OFR2 predicts that diamond-cubic germanium has a longitudinal speed of sound of 5.03 km/s, a transverse speed of sound of 3.19 km/s and a Debye temperature of 368 K. As measured, it has a longitudinal speed of sound of 5.18 km/s (293 K), a transverse speed of sound of 3.207 km/s (cubic, 0 K) and a Debye temperature of 360 K (approximate value).

optB88-vdW gives rhodochrosite (manganese(II) carbonate) a volume of 10.2 Å³/atom. Measurements on MnCO3 (R-3c) find a volume of 10.29 Å³/atom (295 K, diffraction).